Computed values

r2SCAN+DMFT at 600 K, paramagnetic run on CuBeO2 (P42/mmc), double counting: following, bands: r2scan, kelvin: 600 finished: largest long-lived local moment along one axis in paramagnetic DMFT = 0.84 Bohr magnetons, largest single-axis instantaneous local moment from dynamical mean-field theory = 0.94 Bohr magnetons
r2SCAN+rVV10 run on TiTa2O7 (#14) finished: theoretical band gap = 3.23 eV
rev-vdW-DF2 run on PoTeSe (#19) finished: calculated density = 6.63 g/cm^3
r2SCAN+rVV10 run on PmTaBr8 (#123) finished: calculated density = 4.31 g/cm^3, formation energy with respect to competing phases = 192 meV atom⁻¹
r2SCAN run on Ba5CAs2 (#4) finished: calculated density = 4.51 g/cm^3, formation energy with respect to competing phases = -9 meV atom⁻¹, E_coh per atom = 3.83 eV/atom
r2SCAN run on Ni6Ir (#148) finished: V/N = 11.2 Å^3/atom
r2SCAN run on Be3Zn3P4 (#215) finished: shear modulus = 43 GPa, Young's modulus of elasticity = 109 GPa
r2SCAN run on Ba2Sr2BeO5 (#63) finished: E_f = -2.84 eV/atom
r2SCAN run on W2RuC (P63/mmc) finished: E_f = 0.13 eV/atom
r2SCAN+rVV10 run on Sc2O2Te (#194) finished: K_0 = 122 GPa
LDA run on CuBi (#148) finished: calculated density = 10.30 g/cm^3, formation energy with respect to competing phases = 90 meV atom⁻¹, total DOS at the Fermi energy = 0.28 per eV per atom
r2SCAN run on La6Fe2Ga (#71) finished: calculated density = 6.37 g/cm^3, formation energy with respect to competing phases = 115 meV atom⁻¹, E_coh per atom = 4.03 eV/atom, total DOS at the Fermi energy = 0.81 per eV per atom
r2SCAN run on InTiN2 (#166) finished: largest local moment = 0.54 Bohr magnetons, magnetization = 0.00 T, absolute spin polarisation at the Fermi level = 0.00 %, energy of the lowest non-ferromagnetic order relative to the ferromagnetic state = -6 meV per magnetic atom
r2SCAN run on CoMnFeCrN4 (#82) finished: largest local moment = 3.21 Bohr magnetons
r2SCAN run on D03 trimanganese silicide, no spin finished: V/N = 10.5 Å^3/atom [experiment: Mn3Si (Fm-3m): volume 11.67 Å³/atom (diffraction)]
HSE06 run on Be7Mn2O11 (#4) finished: V/N = 7.8 Å^3/atom
r2SCAN+rVV10 run on Zn2GaO3(NO3) (#8) finished: net magnetization = 0.00 μ_B/atom
r2SCAN run on ScFe (#166) finished: E_f = -0.09 eV/atom
r2SCAN run on Ba2Mg3O5 (#36) finished: net magnetization = 0.00 μ_B/atom
r2SCAN run on LaPtSb (#194) finished: net magnetization = 0.00 μ_B/atom
r2SCAN run on MgCoC (#143) finished: V/N = 13.7 Å^3/atom
r2SCAN+rVV10 run on Zn3HfS5 (#62), no spin finished: E_f = -1.21 eV/atom
r2SCAN run on Co3Ge (#123) finished: shear modulus = 86 GPa, Young's modulus of elasticity = 224 GPa
r2SCAN+rVV10 run on NiMo3Te4 (P-1) finished: K_0 = 59 GPa
derived from G₀W₀@HSE06 run on CdI2Cl3 (P-1) finished: ΔE_g (G₀W₀ − HSE06) = 1.50 eV
r2SCAN run on MgTa2O5 (#13) finished: E_f = -2.96 eV/atom
HSE06 run on Zn4CoMnGe3Te9 (Cm) finished: theoretical band gap = 1.70 eV
r2SCAN run on Er2LuC2 (#141) finished: V/N = 19.4 Å^3/atom
r2SCAN+U run on BeMn3O4 (#121) finished: formation energy with respect to competing phases = 58 meV atom⁻¹
r2SCANh run on Ti2P4TeSe11 (#1) finished: theoretical band gap including spin-orbit coupling = 1.77 eV, calculated density = 3.99 g/cm^3, formation energy with respect to competing phases = 16 meV atom⁻¹
r2SCANh run on Sr3ScTiO6 (#167) finished: theoretical lowest direct bandgap = 1.69 eV, calculated density = 4.97 g/cm^3
r2SCAN+rVV10 run on Bi2CuAlS5 (#11) finished: theoretical lowest direct bandgap = 0.53 eV